r2SCAN+rVV10 run on Hf0.5Zr0.5O2 in the tetragonal P42/nmc phase with 6.25% titanium substitution on the cation sublattice, in-plane cell vectors of the polar phase's (001) plane scaled by -1% biaxial strain, own orientation of lowest energy, one special quasi-random Hf15Zr15Ti2O64 cell finished: Q_Bader(Ti), mean = 2.34 e, Q_Bader(Hf), mean = 2.73 e, Q_Bader(Zr), mean = 2.70 e, Q_Bader(O), mean = -1.35 e
DFT (r2SCAN) run on tetragonal copper dialuminide (#140), θ phase structure finished: atomic volume = 14 Å³ per atom; vs measured: volume = 14.96 Å³/atom (diffraction)
r2SCAN+rVV10 run on La/P co-substituted Pca2₁ Hf0.5Zr0.5O2 (La on 6.25% of cation sites, P on 6.25% of cation sites), 0 GPa, Hf14Zr14La2P2O64 quasirandom supercell, single configuration, single domain, 1-axis on the long axis, 3-axis on the polarization vector as defined from cubic fluorite (remark: not checked against measurements; the polar phase is strongly distorted; a more distorted form of the stress-free polar phase is lower; functionals disagree widely) finished: 33 component of the piezoelectric stress tensor e = -1.79 C/m²
binary-encounter-Bethe (BEB) theory on Hartree-Fock orbitals with an ωB97M-V threshold run on gaseous WSF, name: fluorosulfidotungsten (remark: not checked against measurements; Hartree-Fock's electronic state may differ from DFT's) finished: total ionization cross section at an incident electron energy of 70 eV = 9.10 Å², total ionization cross section at an incident electron energy of 100 eV = 8.83 Å², total ionization cross section at an incident electron energy of 200 eV = 7.06 Å², total ionization cross section at an incident electron energy of 500 eV = 4.21 Å², total ionization cross section at an incident electron energy of 1000 eV = 2.57 Å²
PBE0-D3(BJ)/SMD//B3LYP-D4 with no outer waters run on aqueous conversion of [Ce(C4H4O6)(H2O)6]²⁺ (square antiprismatic, singlet, ligand bound by 1 alcohol O and 1 carboxyl O, protonated at alcohol O and carboxyl O) to [Ce(C4H4O6)(H2O)7]²⁺ (tricapped trigonal prismatic, singlet, ligand bound by 1 alcohol O and 1 carboxyl O, protonated at alcohol O and carboxyl O), balanced by liquid water; ligand, in any protonation state: L-tartrate (remark: not checked against measurements) finished: standard free energy change ΔG° at 25 °C = 15.1 kJ/mol
r2SCAN+rVV10 run on clean molybdenum (110) surface, reaction C2H5O* + H2O → EtOH + OH* at a full inhibitor layer of ethanol (bound by EtOH → C2H5O* + ½ H2; 5.9 per nm²), in-plane cell area 1.54 nm² (remark: the reference surface relaxed to a lower form) finished: dTS(H–O) of the bond formed in the reaction = 1.32 Å, O–H separation at the saddle point for the bond that breaks = 1.11 Å, shorter of the two scissile oxygen–molybdenum bond distances at the transition state = 2.27 Å, oxygen–molybdenum distance in the transition state for the longer of the two such bonds broken in the reaction = 2.36 Å, lower bound on the saddle-point imaginary frequency = 267 cm-1, zero-point energy correction to the transition-state energy relative to the separated reactants = 0.00 eV
CCSD(T)//PBE0-D3(BJ) run on gas-phase reaction SiPh(OMe)3 + HF → SiF(OMe)3 + C6H6 (remark: not checked against measurements) finished: reaction enthalpy at 298 K = -143.0 kJ/mol
DFT (r2SCAN) run on N_O substitution in the TiN(001)/amorphous HfO2/TiN(001) sandwich containing 5.2 extra O per nm², in the a-HfO2 dielectric, 9.5 Å from the terminating plane of the electrode at interface 1, first shell of 4 Hf, density per area 8.6×10¹³ cm⁻² (remark: one site in one model) finished: equilibrium defect charge state at the electrode's Fermi level = -1 e, electrons donated by the defect to the electrode (Bader) = -0.31, Bader charge on N = -1.74 e, nearest-neighbor distance of the N atom, to Hf = 2.05 Å